Simulation summary

[SevenNet-0+D3(BJ) (machine-learned potential)] RbScSbH (space group P3m1): atomic volume = 29.7 Å3/atom
[PET-OMat-S (machine-learned potential)] Ni2InSn (space group P63/mmc): atomic volume = 16.4 Å3/atom
[B1WC] AgIn2AsS2 (space group I-4m2), under 1 GPa: calculated band gap = 0.80 eV
[AM05] TiPdGe (space group P-62m): atomic volume = 15.2 Å3/atom; vs measured: volume = 15.52 Å³/atom (293 K, diffraction)
[rVV10] TlInCd2F4Cl2 (space group I4mm): density = 5.291 g cm⁻³, average distance from each atom to its closest neighbor = 2.424 Å, unit cell dimension a = 6.277 Å, unit-cell parameter c = 11.01 Å, mean separation ⟨d⟩ between thallium and its 4 closest neighbors = 2.878 Å, mean separation ⟨d⟩ between indium and its 4 closest neighbors = 2.737 Å
[vdW-DF-C09] ZrTaSi2Te2 (space group Imma) (remark: doubtful: it includes the strain energy of another functional's geometry): formation energy referenced to the P4/nmm phases of TaSiTe and ZrSiTe = 7.100 meV atom⁻¹
[DFT (PBEsol)] LiYRhBi (space group F-43m): frequency of the lowest Γ-point optical mode (negative values denote imaginary frequencies) = 121.3 cm^-1
[r2SCAN meta-GGA] CaSb2SnO6 (space group R3) (remark: doubtful): atomic volume = 16.5 Å3/atom
[DFT (PBEsol)] Hf2W3 (space group R-3m), on the lattice of Ti2W3: calculated band gap = 0.00 eV
[r2SCAN meta-GGA] TiNbMoAl (space group P4mm), +1.8% shear strain between [001] and [110] (remark: without LO-TO splitting): top zone-centre optical mode = 317 cm^-1
[r2SCAN meta-GGA] Mg3ZnO4 (space group C2/m), biaxially strained by +1.6% in the (010) plane: atomic volume = 9.6 Å3/atom
[DFT (PBEsol)] TaNb2Ti2Mo (space group Cmmm): Debye temperature from elastic constants = 290.6 K
[PBEsol on HSE06 bands + SOC] BN (space group F-43m): isotropically averaged electron mobility μ_e at room temperature = 1242 cm2/V·s, mean mobility of electrons parallel to the strained plane at room temperature = 1242 cm2/V·s, electron mobility μ_e normal to the strain plane at room temperature = 1242 cm2/V·s, hole mobility μ_h at room temperature (averaged over directions) = 363.8 cm2/V·s, mean mobility of holes parallel to the strained plane at room temperature = 363.8 cm2/V·s, μ_p normal to the strained plane at room temperature = 363.8 cm2/V·s; vs measured: electron mobility = 200 cm²/(V s) (zincblende, n-type, highest achieved, donor density 6e16 cm-3), hole mobility = 500 cm²/(V s) (cubic, 300 K, p-type, acceptor concentration 5e18 cm-3)
[DFT-LDA] YAgGe2S4 (space group P2/m): atomic volume = 19.3 Å3/atom
[HSE06 hybrid DFT] FeMn (space group Pm-3m): magnetization M = 3.63 μB per atom
[DFT-LDA] BeZn3S4 (space group P-43m), under uniaxial strain of +1.6% in the [001] direction, other dimensions fixed (remark: without LO-TO splitting): top zone-centre optical mode = 508 cm^-1